Computed values

formula  symmetry  case  theory  remark  result  experiment
monoclinic TiS3  #11  -  r2SCAN+rVV10  -  length of lattice vector a 4.996 angstrom; b 3.402 angstrom; c lattice constant 8.818 angstrom; lattice angle β 97.44 deg  a = 4.973, b = 3.405, c = 8.815 Å (powder XRD at room temperature, on the paper's own axes)
cubic perovskite CsPbCl3  -  -  rev-vdW-DF2  -  calculated Eg^dir 2.05 eV  -
cyanospinel K2Zn(CN)4  -  -  r2SCAN+D4  -  stiffness matrix element C33 28.0 GPa; stiffness matrix element C44 3.3 GPa; stiffness matrix element C66 3.3 GPa  -
permingeatite (Cu3SbSe4)  -  on the r2SCAN structure  HSE06 with spin-orbit coupling  -  calculated band gap 0.00 eV  band gap 0.3 eV (stannite type, 298 K)
zinc-blende GaAs  F-43m  -  vdW-DF3-opt2  -  aggregate shear modulus 41.3 GPa; isotropic Young's modulus 102 GPa; aggregate Poisson's ratio 0.235; stiffness matrix element C11 102 GPa; stiffness matrix element C12 45.2 GPa; stiffness matrix element C13 45.2 GPa  shear modulus 46.6 GPa, Young's modulus 116 GPa, Poisson's ratio 0.29 (sphalerite), C11 118.8 GPa (single crystal, 293 K, ultrasonic), C12 53.8 GPa (zincblende, 300 K, recommended value)
calcite CaCO3  -  on the r2SCAN structure  RPA  Reuss's bound; only a stand-in for this quantity  incompressibility 81 GPa  bulk modulus 69 GPa (calcite, 298 K)
cubic SrB6  #221  -  r2SCAN+D3  -  calculated band gap 0.00 eV  band gap 1.15 eV (cubic hexaboride, single crystal, ARPES)
monoclinic PbSiO3  #13  -  revPBE+D3  -  formation enthalpy -2.13 eV per atom  formation enthalpy -273.83 kcal/mol (alamosite)
alpha-FeP4  -  -  r2SCAN-L  -  volume 14.6 Å3/atom  FeP4 (C2221): volume 14.13 Å³/atom (diffraction)
scheelite LiYF4  -  on the r2SCAN structure  G0W0 from r2SCAN  -  calculated band gap 12.46 eV  band gap 10.3 eV (scheelite, single crystal)
orthorhombic Ba4Ru3O10  #64  -  vdW-DF-cx  -  stiffness matrix element C33 169 GPa; stiffness matrix element C44 49.1 GPa; stiffness matrix element C66 44.5 GPa  -
orthorhombic Pd(IO3)2  #61  -  HSE06, corrected for spin-orbit coupling  -  calculated Eg^dir 3.18 eV  -
BN  F-43m  -  r2SCAN  -  static εr 6.9  static permittivity 7.1 (cubic, 300 K, IR reflectivity)
SrZrO3  Pnma  -  r2SCAN0  -  calculated band gap 6.51 eV  -
delafossite CoPdO2  -  -  LDA  -  formation enthalpy -1.13 eV per atom  -
CdI2-type CoBr2  -  -  revPBE+D3  D3 may have made this false  formation enthalpy -0.32 eV per atom  formation enthalpy -232.1 kJ/mol (C6, 298 K)
trigonal LiSrAlF6  #163  -  MS2  -  aggregate shear modulus 32.6 GPa; isotropic Young's modulus 84.2 GPa; aggregate Poisson's ratio 0.290; stiffness matrix element C11 110 GPa; stiffness matrix element C12 40.8 GPa; stiffness matrix element C13 48.7 GPa  Young's modulus 109 GPa (trigonal, 300 K)
monoclinic KPb2Cl5  #14  -  B3LYP  the highest of several in any direction  ωLO(Γ) 222 cm⁻¹  -
RbCu2VS4  Ama2  -  optB88-vdW  -  volume 22.7 Å3/atom  volume 22.71 Å³/atom (293 K, diffraction)
hexagonal LuCo3B2  #191  -  vdW-DF2  -  longitudinal wave velocity vl 6.02 km s⁻¹; transverse elastic wave velocity 3.44 km s⁻¹; Debye temperature θD 507 K  Debye temperature 476 K (calorimetric, specific heat)
FeB-type TiB  -  -  LDA  -  formation enthalpy -0.88 eV per atom  formation enthalpy -160 kJ/mol (298 K)
cubic SrTiO3  Pm-3m  -  rVV10  -  stiffness matrix element C33 319 GPa; stiffness matrix element C44 110 GPa; stiffness matrix element C66 110 GPa  C44 121.5 GPa (cubic, single crystal, 298 K, adiabatic)
rhombohedral Ag5IO6  #167  -  AM05  -  length of lattice vector a 5.859 angstrom; c lattice constant 32.631 angstrom  a = 5.937, c = 32.147 Å (diffraction)
tetragonal BaMn2P2  #139  -  r2SCAN+D4  -  Mn spin magnetic moment ms 3.68 μB  ordered moment 4.2 μB (ThCr2Si2-type tetragonal, powder, for Mn, neutron diffraction)